compound & space group & system & method & n-type carrier mobility at 300 K computed with AMSET [cm² V⁻¹ s⁻¹] & AMSET thermopower at n = 10¹⁹ cm⁻³ and T = 300 K [μV/K] & n-type PF_max at 300 K calculated with AMSET [μW/(cm K²)] & experiment \\
\hline
inverse spinel Zn2SnO4 & Imma & temperature: 300, carriers: electrons, doping: 19 & AMSET in r2SCAN with spin-orbit coupling & 238 & -115 & 3.6 & Zn2SnO4 (alloy, Fd-3m): electron mobility 88.5 cm²/(V s) (film, 295 K, Hall mobility, Hall effect) \\
MgCdSe2 & P-4m2 & temperature: 300, carriers: electrons, doping: 19 & AMSET in r2SCAN with spin-orbit coupling & 204 & -115 & 4.9 & - \\
InSiS3 & P-31m & temperature: 300, carriers: electrons, doping: 19 & AMSET in r2SCAN with spin-orbit coupling & 160 & -133 & 5.2 & - \\
NaGaO2 & Pna2_1 & temperature: 300, carriers: electrons, doping: 19 & AMSET in r2SCAN with spin-orbit coupling & 73 & -160 & 2.9 & - \\
sodalite-type Ca4Al6O13 & - & temperature: 300, carriers: electrons, doping: 19 & AMSET in r2SCAN & 33 & -182 & 2.9 & - \\
YSc3O6 & P2_1/m & temperature: 300, carriers: electrons, doping: 19 & AMSET in r2SCAN with spin-orbit coupling & 45 & -261 & 6.3 & - \\
AgZn2InTe4 & I-4 & temperature: 300, carriers: electrons, doping: 19 & AMSET in r2SCAN with spin-orbit coupling & 1062 & -71 & 6.9 & - \\
CdZn2Se3 & Cc & temperature: 300, carriers: electrons, doping: 19 & AMSET in r2SCAN with spin-orbit coupling & 465 & -86 & 5.6 & - \\
orthorhombic Y2Mo3O12 & Pbcn & temperature: 300, carriers: electrons, doping: 19 & AMSET in r2SCAN with spin-orbit coupling & 5 & -371 & 5.5 & - \\